{"formula": "TaO2Br (tantalum dioxide bromide)", "sg": "P4/mmm, tetragonal", "xc": "GGA-PBE", "volume [Å³/atom]": 20}
{"formula": "ilmenite lithium metaniobate", "case": "ε_biax = +1.2% in the (10-10) plane", "xc": "GGA-PBEsol", "volume [Å³/atom]": 11, "measured": "unstrained LiNbO3 (R-3): volume = 11.26 Å³/atom (diffraction)"}
{"formula": "CuPt-ordered Ga2PAs", "sg": "R3m", "case": "+1.5% biaxial strain in the (11-20) plane", "xc": "vdW-DF2", "volume [Å³/atom]": 25}
{"formula": "AgCuSnBi", "sg": "P3m1", "xc": "rSCAN", "volume [Å³/atom]": 22}